{"formula": "hexagonal Ru7B3", "sg": "#186", "case": "(10-10)-plane biaxial strain: -2%", "experimental value": "unstrained Ru7B3 (P63mc): volume 11.37 Å³/atom (diffraction)", "xc": "PET-MAD-S 1.6 (machine-learned potential)", "volume [Å³/atom]": 11.1}
{"formula": "GeSi3O8", "sg": "C2/m", "case": "+2.4% biaxial strain in the (001) plane", "xc": "DFT-PBEsol", "volume [Å³/atom]": 8.5}
{"formula": "cubic PdSiAs", "sg": "#216", "xc": "MACE-MPA-0 (machine-learned potential)", "volume [Å³/atom]": 17.9}
{"formula": "cubic TiO2", "sg": "#227", "experimental value": "TiO2 (P42/mnm): volume 10.39 Å³/atom (diffraction)", "xc": "PET-OMAD-S+D3(BJ) (machine-learned potential)", "volume [Å³/atom]": 23.9}